First-principles data

At the PET-MAD-S 1.6 (machine-learned potential) level, NbSn₂ intermetallic [Fddd, No. 70] shows a mean atomic volume of 22 Å^3/atom. Experiment gives it a volume of 22.12 Å³/atom (diffraction). At the DFT (PBEsol) level, Si₅Ge₃ [P4̄3m, No. 215] (at 2 GPa) shows a mean atomic volume of 20 Å^3/atom. According to DFT (PBEsol), GaAlPSb [Pmm2, No. 25] has a mean atomic volume of 24 Å^3/atom. According to PET-MAD-S 1.6 (machine-learned potential), ScOs₂ intermetallic [P6₃/mmc, No. 194] has a mean atomic volume of 16 Å^3/atom.